compound & symmetry & theory & bulk elastic modulus [GPa] & observed \\
\hline
monoclinic In$_{3}$Ti$_{7}$ & C2/m & r2SCAN meta-GGA & 103 & - \\
Ni2SnTe2 & P63/mmc & r²SCAN+rVV10 & 58 & - \\
hexagonal AlMg$_{14}$Zn & P-6m2 & r2SCAN meta-GGA & 43 & - \\
AuSb2 & Pa-3 & r2SCAN meta-GGA & 81 & - \\
D019 MgCd3 & P63/mmc & r2SCAN meta-GGA & 54 & bulk modulus 40.1 GPa (Voigt average from measured stiffnesses) \\
rhombohedral PS$_{2}$Zr$_{2}$ & R-3m & r²SCAN+rVV10 & 52 & - \\
monoclinic FeN$_{36}$W$_{18}$Zn$_{17}$ & C2/m & r2SCAN meta-GGA & 288 & - \\
Zr4V4Ni3Ru & Pm & r2SCAN meta-GGA & 160 & - \\
monoclinic O$_{12}$SnV$_{4}$ & C2 & r²SCAN+U & 45 & - \\
orthorhombic BN$_{3}$Zr$_{4}$ & Cmmm & r2SCAN meta-GGA & 234 & - \\
rhombohedral N$_{3}$Sc$_{2}$Ti$_{2}$ & R-3m & r2SCAN meta-GGA & 200 & - \\
orthorhombic MnO$_{8}$Sb$_{2}$Sn & Cmmm & r2SCAN meta-GGA & 186 & - \\
orthorhombic LaSi & Cmcm & DFT (PBEsol) & 70 & - \\
trigonal CuLuS$_{2}$ & P3m1 & r2SCAN meta-GGA & 84 & - \\
tetragonal Al$_{3}$FeSc$_{4}$ & P4/mmm & r2SCAN meta-GGA & 81 & - \\
BiZrO4 & P-1 & r²SCAN+D4 & 148 & - \\
Ca12CrV7O32 & P1 & r2SCAN meta-GGA & 100 & - \\
triclinic Fe$_{4}$O$_{9}$Ta$_{2}$ & P-1 & r2SCAN meta-GGA & 168 & - \\
tetragonal Cu$_{2}$MgSe$_{4}$Si & I-42m & r2SCAN meta-GGA & 67 & - \\
monoclinic Br$_{6}$K$_{2}$Sn & P2$_{1}$/c & r2SCAN meta-GGA & 11 & Br6K2Sn (phase not stated): bulk modulus 12.5 GPa \\
tetragonal AgCdInS$_{3}$ & I-42d & r²SCAN+rVV10 & 63 & - \\
Sc3IrO7 & Pm & r2SCAN meta-GGA & 171 & - \\
tetragonal Ga$_{4}$NiZn & I4/mcm & r²SCAN+rVV10 & 102 & - \\
triclinic AuC$_{16}$Ta$_{8}$Tm$_{7}$ & P-1 & r2SCAN meta-GGA & 206 & - \\
triclinic Ca$_{7}$O$_{32}$Sn$_{16}$W & P1 & r2SCAN meta-GGA & 74 & - \\
monoclinic Ir$_{2}$O$_{6}$Sb & C2/m & r²SCAN+rVV10 & 229 & - \\
trigonal AlTc$_{2}$Zr$_{3}$ & P-3m1 & r2SCAN meta-GGA & 158 & - \\
hexagonal Cu$_{9}$DyMg$_{2}$ & P6$_{3}$/mmc & r2SCAN meta-GGA & 114 & - \\
triclinic O$_{48}$Ru$_{11}$Tc & P1 & r²SCAN+rVV10 & 17 & - \\
trigonal ErNaP$_{2}$S$_{6}$ & P-31c & r²SCAN+rVV10 & 24 & - \\
GaSb & - & r2SCAN meta-GGA & 53 & bulk modulus 57 GPa \\
monoclinic CrLi$_{3}$O$_{6}$V$_{2}$ & C2/m & r²SCAN+U+rVV10 & 136 & - \\